DFT results

At the optB88-vdW level, the Ti₄SiBi₂ (1 0 1) surface in I4/mcm (t_film = 8.9 Å) shows a work function of 3.68 eV. According to DFT-HSE06, CaMgNi₂In₄ in Amm2 (remark: doubtful: it includes the strain energy of another functional's geometry) has a formation energy of -0.31 eV/atom. At the HISS level, Li₂ZrF₆ in P3̄1m shows a calculated band gap of 10.21 eV. According to DFT-PBEsol, cubic ZnO₂ has a calculated widest gap near the Fermi level of 2.257 eV and a calculated gap between filled and empty levels of 2.257 eV. Measurements on ZnO2 (Pa-3) find a band gap of 4.6 eV (nanostructure, optical absorption). At the DFT-r2SCAN level, the (100) surface of RbNa2TaSe4 in I-42m (15.1 Å film) shows a calculated band gap of 2.28 eV. At the DFT (LDA) level, Ag₅Sn in Cmmm (remark: doubtful: it includes the strain energy of another functional's geometry) shows a formation energy of 0.02 eV/atom. At the DFT-PBEsol level, TaW₈Mo₃ in C2/m shows a density of states within about 0.4 eV of the Fermi level of 0.488 states/eV per atom. At the DFT-HSE06 level, ScZrBi in I4/mmm shows a density of states within about 0.4 eV of the Fermi level of 0.763 states/eV per atom. At the HSEsol level, the Sr₂MgSb₂ (0 1 0) surface in Cmc2₁ (t_film = 8.8 Å) shows an ionization energy of 3.39 eV. At the EAM (force field) level, PdAu₄ in I4/m shows a shear modulus (Hill average) of 31.71 GPa, a Young's modulus (Hill average) of 89.61 GPa, an elastic constant C11 of 205.5 GPa, an elastic constant C12 of 148.4 GPa, an elastic constant C13 of 160.4 GPa and an elastic constant C33 of 195.5 GPa. At the DFT-PBEsol level, Ge substituting for Ga (site 2 of 5) in Ga5AlAsSb5 in P3m1 (1 in 15) shows a calculated gap between filled and empty levels of 0.000 eV. According to DFT-r2SCAN, PtNiAgAl3 in P3m1 has a lattice constant a of 2.882 Å and a lattice constant c of 12.14 Å.